Simulation summary

[SevenNet-0 (machine-learned potential)] D022 NbPd3 [I4/mmm]: average volume per atom = 16 Å³/atom [experiment: volume 15.01 Å³/atom (diffraction)]
[DFT-PBE] Ga2SSe [P63mc], 2D form, 3-layer stack (remark: doubtful): valence band maximum below the vacuum level = 5.9 eV
[DFT-r2SCAN] B4Nb2ScV [Amm2]: density of states within about 0.4 eV of the Fermi energy = 0.421 states/eV per atom
[DFT (LDA)] Al2As3In2Sb [Amm2]: volumetric mass density = 4.965 g/cm³, mean nearest-neighbor separation = 2.527 Å, unit-cell parameter a = 4.194 Å, b = 8.448 Å, c = 11.90 Å, mean bond length at the Al site for 4-fold coordination = 2.513 Å
[DFT-PBEsol] D022 niobium trialuminide [I4/mmm], (100) facet, slab thickness = 7.6 Å: E_surf = 2.2 J/m^2
[DFT-PBEsol] Heusler LiPd2Ge [Fm-3m]: average volume per atom = 13 Å³/atom
[HSE06@PBE] MgTe3Zn2 [P3m1], (11-20) facet, slab thickness = 8.7 Å: valence band maximum below the vacuum level = 5.9 eV
[DFT-r2SCAN] C54 titanium disilicide, (001) facet, slab thickness = 10.6 Å (remark: doubtful: it includes the strain energy of another functional's geometry): E_surf = 2.0 J/m^2
[SCAN] Al2InO6Sc [R3], In_Sc[0] center, 40-atom supercell, referenced to the pure elements (remark: doubtful: it includes the strain energy of another functional's geometry): defect formation energy = 5.1 eV
[HSE06+D3(BJ)] InTe (indium(II) telluride) [P-6m2], 2D form, 3-layer stack: computed E_gap = 1.3 eV [experiment: InTe (P63/mmc): band gap 2.1 eV (film, 1 layer, scanning tunnelling spectroscopy)]
[DFT-PBE] CdPbTe2 [Pmn21]: average volume per atom = 35 Å³/atom
[DFT-PBE] BeMgO2 [P3m1], (11-20) facet, slab thickness = 6.1 Å: mean nearest-neighbor separation = 1.651 Å, extent of the slab's atomic coordinates along the surface normal = 4.875 Å, shortest interatomic distance = 1.537 Å
[HSE06+D3(BJ)-ATM] chalcopyrite N2NaP [I-42d], (110) facet, slab thickness = 7.0 Å: electron affinity (EA) = 1.8 eV
[DFT-r2SCAN] GeSe2 (germanium(IV) selenide) [P-3m1]: density of states within about 0.2 eV of the Fermi energy = 0.172 states/eV per atom, average band velocity magnitude at EF = 3.049 10⁵ m/s
[DFT-r2SCAN] Li3N [P6/mmm], neutral N vacancy, 32-atom cell: largest on-site spin moment = 0.041 Bohr magnetons
[PBE+U] O6Pb2SnTi [Fm-3m]: average volume per atom = 13 Å³/atom
[DFT-r2SCAN] layered Li2MnO3 [C2/m], neutral Li vacancy (site 3 of 3), 36-atom cell (remark: doubtful: the moment doesn't fit the electron count, so bands are partly filled on this k-mesh): net spin magnetic moment per cell = 0.735 Bohr magnetons, largest on-site spin moment = 2.705 Bohr magnetons
[DFT-PBEsol] monoclinic KO3Cl [P21/m], (010) surface, 11.2 Å film: computed min. direct gap = 5.099 eV [experiment: bulk KO3Cl (P21/m): band gap 8.0 eV (reflection and photoemission yield spectra)]
[DFT-PBEsol] B1 magnesium monosulfide, (110) facet, slab thickness = 3.7 Å: E_surf = 0.8 J/m^2
[WC] GePt2Si [Pmc21], (010) facet, slab thickness = 12.1 Å (remark: doubtful: it includes the strain energy of another functional's geometry): E_surf = 1.9 J/m^2
[LAK] HfS4Zr, 2D form: valence band maximum below the vacuum level = 6.8 eV
[PBE+D4] L12 AuAg3 [Pm-3m], (111) surface, 7.2 Å film (remark: doubtful: it includes the strain energy of another functional's geometry): E_surf = 1.3 J/m^2
[PBE+D3(BJ)] HfSSe3Zr [P3m1], Te_Se center (site 1 of 3), substitution level 1/12: unit-cell parameter a = 3.708 Å, c = 12.06 Å, average bond length at the dopant site (3 nearest neighbors) = 2.863 Å, change in cell volume per atom = 1.368 %
[DFT-r2SCAN] SeTeZn2 [R3m]: unit-cell parameter a = 4.170 Å, c = 20.41 Å, volumetric mass density = 5.467 g/cm³, mean nearest-neighbor separation = 2.504 Å, shortest interatomic distance = 2.451 Å
[DFT-r2SCAN] B2Nb3 [P4/mbm]: density of states within about 0.4 eV of the Fermi energy = 0.295 states/eV per atom
[DFT-PBEsol] In2Ga3AsN4 [P1], Sn substituting for Ga (site 1 of 3), 1 in 9: substitution energy E_sub = 1.6 eV
[PBE+D3] Ga2TeSe [P3m1], sheet, 3 layers (remark: doubtful): electron affinity (EA) = 4.8 eV
[DFT-PBEsol] beta-Sn [I41/amd], (101) surface, 11.3 Å film: density of states within about 0.2 eV of the Fermi energy = 0.471 states/eV per atom
[DFT-PBEsol] CaGeLi2O3S [Cm], Sb_Ge center, substitution level 1/4: unit-cell parameter a = 6.965 Å, b = 7.065 Å, c = 5.333 Å, average bond length at the dopant site (3 nearest neighbors) = 1.973 Å, change in cell volume per atom = 3.475 %
[DFT-PBEsol] Ge5N8Si [Pm], Al_Ge center (site 3 of 5), x_Al = 20%: computed largest gap near EF = 2.589 eV, computed ε(lowest unoccupied) − ε(highest occupied) = 0.000 eV
[DFT (LDA)] Al3Rh [Pm-3m], (111) facet, slab thickness = 17.7 Å (remark: doubtful: it includes the strain energy of another functional's geometry): E_surf = 0.8 J/m^2
[revTPSS] Bi2MnTe4 [R-3m], 2D form, 1L: net magnetization = 0.7 μB per atom